DFT results

Task: estimate the r²SCAN result for MgLa2TiO6 (space group C2/m).
Answer: εs 35.2
Experimentally, La(Mg0.5Ti0.5)O3 (alloy) has a static permittivity of 27.6 (ceramic, at 7.1 GHz).

Task: estimate the PBEsol result for Hf3PbO8 (space group P-43m).
Answer: εs 33.4

Q: What does PBEsol give for Be2SnSiP4 (space group I-4) (+3% biaxial strain in the (001) plane, other dimensions held) (remark: doubtful)?
A: The εs is 12.5.

Q: What does PBEsol give for MgLu2HfO6 (space group R-3)?
A: The εs is 15.9.

Task: estimate the PBEsol result for ordered Mg0.5Hg0.5Te (space group I-42d) (remark: doubtful).
Answer: εs 13.6

Task: estimate the PBEsol result for ZnAl2Te4 (space group P-42m).
Answer: εs 11.2

Q: What does PBEsol give for YSc3In2N6 (space group P2/m) (remark: doubtful)?
A: The εs is 51.1.

Q: What does PBEsol give for CsZnAs (space group C2/m) (under 1 GPa) (remark: doubtful)?
A: The εs is 11.7.

Q: What does r²SCAN give for CdF2 (space group P42/mnm)?
A: The εs is 7.2.
Experimentally, CdF2 (Fm-3m) has a static permittivity of 8.33 (300 K, at 0.1-10 MHz).

Q: What does r²SCAN give for Cs2SiP2 (space group Ibam) (cell parameters taken from Cs2GeP2)?
A: The εs is 9.9.

Task: estimate the PBEsol result for β-NaFeO2-type MgSiN2 ((100) in-plane biaxial strain of +2.25%).
Answer: εs 9.4
As measured, unstrained MgSiN2 (Pna21) has a static permittivity of 10 (powder).

Task: estimate the r2SCAN+D4 result for Mg2SiTe2Se2 (space group Fmm2).
Answer: εs 7.7